DFT results

formula & symmetry & system & method & remark & result & observed \\
\hline
Hf6CoSe2 & P-62m, No. 189 & - & PET-OMat-S (machine-learned potential) & - & V/N 18.9 A^3/atom & - \\
NbVI6 & P-31m, No. 162 & uniaxially strained by +1.5% along [11-20], zero transverse strain & PBEsol+DMFT & - & calculated Eg 0.00 eV & - \\
Ti2MnCdC & P4/mmm, No. 123 & - & HSE06 & doubtful: a missing or small moment may come from starting with too little spin, or none & N(E) within ~0.4 eV of EF 0.499 states/eV per atom & - \\
C16H10ZnN4O2 & P-1, No. 2 & - & LDA & doubtful & conduction-band effective mass 4.52 m0 & - \\
C6F4Br2 & P2_1/c, No. 14 & - & r²SCAN+D3(BJ)-ATM & - & conduction-band effective mass 0.68 m0 & - \\
perovskite rubidium calcium hydride & - & ε_biax = +2.4% in the (001) plane & HSE06 & - & V/N 19.3 A^3/atom & unstrained RbCaH3 (Pm-3m): volume = 18.80 Å³/atom (diffraction) \\
Nd2CuO4 & I4/mmm & at 3 GPa & PBEsol & - & (V − V0)/V0 -1.895 % & - \\
Ag3NO3Se & R3c, No. 161 & uniaxially strained by +1.5% along [1-100], zero transverse strain & LAK & - & calculated Eg (direct) 1.158 eV & - \\
LuScTa2O8 & P2, No. 3 & ε_biax = -0.75% in the (100) plane & PBEsol & - & strain energy per atom 0.897 meV atom⁻¹; mean biaxial stress (tension positive) -1.358 GPa & - \\
Nb3VAu2 & P-1, No. 2 & - & r²SCAN+rVV10 & - & V/N 16.7 A^3/atom & - \\
InLiO2 & P6_3/mmc, No. 194 & - & LDA & - & minimum optical phonon frequency ω_min at the Γ point (imaginary modes negative) -136.2 cm^-1 & - \\
Sn3PbTe4 & Pm-3m & - & PBEsol & - & E_f -0.30 eV/atom & - \\